DFT results

With optB88-vdW, we obtain for hexagonal LaRu₃Ge₂ (P6/mmm) a density of states within about 0.4 eV of the Fermi level of 0.890 states/eV per atom.
Calculations on the (110) surface of LiAg2Cd (Fm-3m) (4.6 Å film) with DFT (PBEsol) yield a work function of 3.76 eV.
With r2SCAN meta-GGA, we obtain for the (100) surface plane of orthorhombic Ga₂AlSb₃ (Imm2) (film 4.3 angstroms in thickness) a mean distance to the nearest neighbour of 2.608 Å, a distance between the film's outermost nuclei of 2.741 Å and a shortest distance between two atoms of 2.602 Å.
Calculations on the Pt_Co defect in tetragonal ScCo₂Si₂ (I4/mmm) (site fraction 1/10) with DFT (PBE) yield a density of states within about 0.4 eV of the Fermi level of 0.539 states/eV per atom.
Calculations on rhombohedral Zr₃Si₃N₈ (R-3m) with DFT (PBEsol) yield a hole mass (harmonic mean over directions) of 0.631 m_e.
With PBE+D3(BJ), we obtain for the As_Se defect (site 2 of 2) in triclinic Se₂S₇ (P1) (with 25% arsenic) a net spin moment of the cell of 0.999 μB and a largest spin moment on one atom of 0.295 μB.
With DFT (PBE), we obtain for the neutral V_Cu defect in trigonal PtCuAl₃ (P-3m1) (supercell size: 30 atoms) a density of states within about 0.4 eV of the Fermi level of 0.201 states/eV per atom.
With DFT (PBEsol), we obtain for Ag substituting for Hg (next to 1 S and 3 Te) in Hg2STe (P3m1) (1 in 18) a lattice constant a of 4.345 Å, a lattice constant c of 7.248 Å, a mean distance from the doped site to its 4 nearest neighbours of 2.632 Å and a change in volume per atom of -1.143 %.
Calculations on LiNbO3-type LiOsO3 (R3c) with DFT (PBE) yield a density of states within about 0.2 eV of the Fermi level of 0.555 states/eV per atom.
Calculations on the (110) surface plane of bcc tantalum (film 9.3 angstroms in thickness) with DFT (PBE) yield a work function of 4.97 eV. As measured, it has a work function of 4.8 eV (bcc, single crystal, (110) face, thermionic emission).
With DFT (PBEsol), we obtain for the (100) surface plane of MnP-type nickel monosilicide (Pnma) (film 7.6 angstroms in thickness) a work function of 4.72 eV. As measured, NiSi (Pnma) has a work function of 4.7 eV.
Calculations on a neutral Ti vacancy in ZrTiO4 (Pnc2) (24-atom cell, from the pure elements) with PET-OMat-S (machine-learned potential) yield a defect formation energy of 15.14 eV.
Calculations on monoclinic GaAlSbAs (Pm) with PBE+D3(BJ) yield an energy of formation of -0.21 eV per atom.
Calculations on a 2D slab of monoclinic HfPtS₄ (P2/m) (1L) with rev-vdW-DF2 (remark: doubtful: the cell's symmetry or starting geometry may have kept it from a lower structure) yield a mean distance to the nearest neighbour of 2.448 Å and a height between the outermost atoms of 2.971 Å.
With PET-OMat-S (machine-learned potential), we obtain for orthorhombic Ti₂Co₄AgAl (Cmmm) a lowest optical phonon at the zone centre (negative if imaginary) of 97.16 cm⁻¹.
Calculations on rhombohedral Au₉Cd₃SnPb₂ (R3) with revPBE yield a volume of 23.5 Å³ per atom.
With DFT-LDA, we obtain for Na2NBr (P-6m2) a density of states within about 0.4 eV of the Fermi level of 0.324 states/eV per atom.
Calculations on tetragonal thallium indium ditelluride with PET-OMat-S (machine-learned potential) yield a shear modulus (Hill average) of 7.71 GPa, a Young's modulus (Hill average) of 20.22 GPa, an elastic constant C11 of 25.20 GPa, an elastic constant C12 of 15.15 GPa, an elastic constant C13 of 8.79 GPa and an elastic constant C33 of 46.52 GPa.
With DFT (PBE), we obtain for the Ge_Al defect (next to 6 Al, 2 Cu and 4 W) in tetragonal W₂CuAl₅ (P4/mmm) (site fraction 1/20) (remark: doubtful: it includes the strain energy of another functional's geometry) a substitution energy of 0.76 eV.
With PW91, we obtain for the (11-20) surface plane of trigonal FeMo₂ (P-3m1) (film 10.9 angstroms in thickness) a net moment of 0.83 μB per atom.
Calculations on vacancy-ordered double perovskite Cs2SnCl6 (Fm-3m) with PET-OMat-S (machine-learned potential) yield a volume of 34.6 Å³ per atom. In the lab, Cs2SnCl6 (Fm-3m) shows a volume of 30.97 Å³/atom (diffraction).
Calculations on a sheet of GeBiSbTe4 (R3m) (1 layer) with DFT-LDA yield an electron affinity of 4.33 eV.
With DFT (PBEsol), we obtain for hexagonal CoCu (P-6m2) an energy of formation of 0.16 eV per atom.
Calculations on the (10-10) surface plane of L11 PtCu (R-3m) (film 4.7 angstroms in thickness) with DFT-LDA (remark: doubtful: it includes the strain energy of another functional's geometry) yield a surface energy of 2.61 J/m².